According to PBE+D4, tetradymite-type Sb2SeTe2 (+2.25% uniaxial strain along [11-20]) (remark: without LO-TO splitting) has a top zone-centre optical mode of 178 cm⁻¹. Experimentally, unstrained Sb2SeTe2 (rhombohedral tetradymite-type, R-3m) has a highest zone-centre phonon of 168 cm⁻¹ (300 K, polarised micro-Raman).
At the PBE level, ordered CdS0.75Se0.25 (space group P3m1) (-1.5% biaxial strain in the (0001) plane) (remark: without LO-TO splitting) shows a top zone-centre optical mode of 284 cm⁻¹.
At the SevenNet-0 (machine-learned potential) level, willemite-II Si3N4 (space group I-43d) (at 8 GPa) (remark: without LO-TO splitting) shows a top zone-centre optical mode of 954 cm⁻¹. As measured, Si3N4 (beta, P63/m) at ambient pressure has a highest zone-centre phonon of 1045 cm⁻¹ (ceramic, 300 K, micro-Raman).
According to PBE, HfO2 (space group P42/nmc) (at 20 GPa) (remark: without LO-TO splitting) has a top zone-centre optical mode of 724 cm⁻¹. Measurements on HfO2 (P21/c) at ambient pressure find a highest zone-centre phonon of 773 cm⁻¹ (Raman scattering).